Calculated properties

compound & symmetry & case & method & remark & result & lab value \\
\hline
Li$_6$SiWO$_8$ & P-42m, No. 111 & - & DFT-r2SCAN & doubtful: it includes the strain energy of another functional's geometry & formation enthalpy -2.11 eV atom⁻¹ & - \\
tantalum(IV) carbide & P6$_3$/mmc, No. 194 & - & DFT-PBE & - & average DOS within approximately ±0.2 eV of the Fermi level 0.436 states/eV per atom & - \\
Au$_4$PbGeP$_4$ & Amm2, No. 38 & - & DFT-PBE & - & formation enthalpy -0.09 eV atom⁻¹ & - \\
ordered Ta$_{0.5}$Nb$_{0.5}$S$_2$ & P-6m2, No. 187 & +0.8% biaxial strain in the (0001) plane & TPSS & - & average DOS within approximately ±0.2 eV of the Fermi level 0.856 states/eV per atom & - \\
ZrPtSi & Pnma, No. 62 & - & DFT-PBEsol & - & V/N 16.1 Å^3/atom & volume = 16.17 Å³/atom (295 K, diffraction) \\
MoSeTe & Amm2, No. 38 & - & DFT-PBE & - & calculated VBM–CBM gap 0.57 eV & - \\
ordered Hf$_{0.75}$Zr$_{0.25}$O$_2$ & Amm2, No. 38 & -1.6% uniaxial strain along [100] & PET-OMat-S (machine-learned potential) & - & elastic strain energy 2.160 meV per atom; uniaxial stress (tension positive) -3.748 GPa & - \\
ordered In$_{0.5}$Al$_{0.5}$P$_{0.75}$As$_{0.25}$ & R3m, No. 160 & -3.6% biaxial strain in the (0001) plane & GFN1-xTB (tight binding) & - & elastic strain energy 25.96 meV per atom; average in-plane stress (σ$_{xx}$ + σ$_{yy}$)/2 (tensile > 0) -5.079 GPa & - \\
AgCuPdSn & Pm & - & DFT-r2SCAN & - & average DOS within approximately ±0.2 eV of the Fermi level 0.341 states/eV per atom & - \\
zinc-blende ZnSe & F-43m & +3.6% biaxial strain in the (001) plane & WC & - & m$_h$* (harmonic average over directions) 0.206 m0; elastic strain energy 11.19 meV per atom; average in-plane stress (σ$_{xx}$ + σ$_{yy}$)/2 (tensile > 0) 2.101 GPa & unstrained ZnSe (F-43m): hole mass = 0.6 m_e (density-of-states) \\
KPtS$_6$I & P312, No. 149 & +0.75% biaxial strain in the (10-10) plane & DFT-PBEsol & - & V/N 27.1 Å^3/atom & - \\
Ge & P63/mmc & - & DFT-PBE & - & V/N 20.2 Å^3/atom & Ge (Fd-3m): volume = 22.64 Å³/atom (298 K, diffraction) \\
barium silicide & R-3m, No. 166 & on the lattice of CaSi2 & DFT-r2SCAN & doubtful: the cells may differ in a second way, such as a distortion that only some of them made, so their differences needn't come from the stated change & average nearest-neighbor distance 2.583 angstrom; ⟨d⟩ from the Ba site to its 7 NNs 3.131 angstrom & - \\
ordered SrHf$_{0.5}$Ti$_{0.5}$O$_3$ & P4/m, No. 83 & - & DFT-PBEsol & - & formation enthalpy -3.36 eV atom⁻¹ & - \\
rutile iridium(IV) oxide & - & - & DFT (LDA) & - & lowest Γ-point phonon frequency excluding acoustic modes (imaginary reported as negative) 165.5 cm^-1 & - \\
Ga3AlAs4 & P-4m2 & +2% biaxial strain in the (001) plane & PBE0+D4 & - & calculated minimum direct energy gap 1.856 eV & Ga0.75Al0.25As (alloy, F-43m): band gap = 1.81 eV (film, 300 K, direct, reflectivity) \\